First-principles data

Task: estimate the PET-OMat-S (machine-learned potential) result for CuPt-ordered InGaAs2 (R3m).
Answer: cell volume per atom 27 Å³ per atom

Task: estimate the LDA result for the (10-10) surface of Ta2N (P-3m1) (5.4 Å film) (remark: doubtful: it includes the strain energy of another functional's geometry).
Answer: surface energy γ 3.6 J/m^2

Q: What does PBE give for Cr1 O4 Ta1 (Cmmm)?
A: The DOS within ~0.2 eV of EF is 0.103 states/eV per atom, the spin polarization ratio near the Fermi energy is 99.16 % and the maximum atom-resolved spin moment is 2.732 μB.

Q: What does r2SCAN give for a slab cut parallel to the (110) plane of Ir1 Ru1 Si2 (about 15 Å thick)?
A: The E_vac − EF is 4.8 eV.

Task: estimate the PBE+D4 result for the (010) surface of Ca2GaSb (Amm2) (4.6 Å film).
Answer: E_vac − EF 3.0 eV

Q: What does PBEsol give for the (010) surface of Ga3Al2P4As (Cm) (5.8 Å film)?
A: The valence band maximum below the vacuum level is 5.4 eV.

Task: estimate the PBEsol result for a (11-20) slab of S2 Tl1 Y1 (R-3m) (5.9 Å film).
Answer: conduction band minimum below the vacuum level 3.4 eV

Task: estimate the LDA result for the (001) surface of Ni3Sn2Sb2 (C2/m) (15.3 Å film).
Answer: E_vac − EF 4.6 eV

Task: estimate the PBE+D3(BJ) result for a 2D sheet of Te2 Zr1 (P-3m1) (2 layers).
Answer: E_vac − EF 4.9 eV

Task: estimate the SevenNet-l3i5+D3(BJ) (machine-learned potential) result for Al replacing Ga (site 2 of 2) in Ga2 In1 N3 (P6_3mc) (1 in 12).
Answer: substitutional energy -1.7 eV

Q: What does AM05 give for Bi substituting for Se (site 1 of 4) in WSSe (P3m1) (1 in 12) (remark: doubtful: it includes the strain energy of another functional's geometry)?
A: The substitutional energy is 2.4 eV.

Q: What does LDA give for a 2D sheet of Mo1 Se1 Te1 (P6_3mc) (2 layers) (remark: doubtful)?
A: The valence band maximum below the vacuum level is 5.7 eV.

Q: What does SevenNet-l3i5 (machine-learned potential) give for a (110) slab of Hf1 O4 Si1 (F-43m) (11.7 Å film)?
A: The surface energy γ is 1.5 J/m^2.

In experiments on Si3N4 (P63/m), a = 7.608, c = 2.911 Å (hexagonal, 298 K, hexagonal form with the shorter c axis) and the density is 3.2 g/cm³ (β, whisker).
Task: estimate the PBEsol result for β-Si3N4.
Answer: length of lattice vector a 7.628 Å, c-axis length 2.912 Å, D_calc 3.176 g/cm3, ⟨dNN⟩ 1.737 Å and separation of the closest pair of atoms 1.734 Å

In the lab, B2 C1 Lu1 Ni2 (I4/mmm) shows a = 3.464, c = 10.631 Å (diffraction).
Task: estimate the LDA result for B2 C1 Lu1 Ni2 (I4/mmm).
Answer: length of lattice vector a 3.402 Å and c-axis length 10.38 Å

Task: estimate the PBE result for S substituting for P in Fe3P (I-4) (25% S).
Answer: DOS within ~0.4 eV of EF 0.913 states/eV per atom, spin polarization ratio near the Fermi energy -33.61 %, total spin magnetic moment of the cell 22.98 μB and maximum atom-resolved spin moment 2.271 μB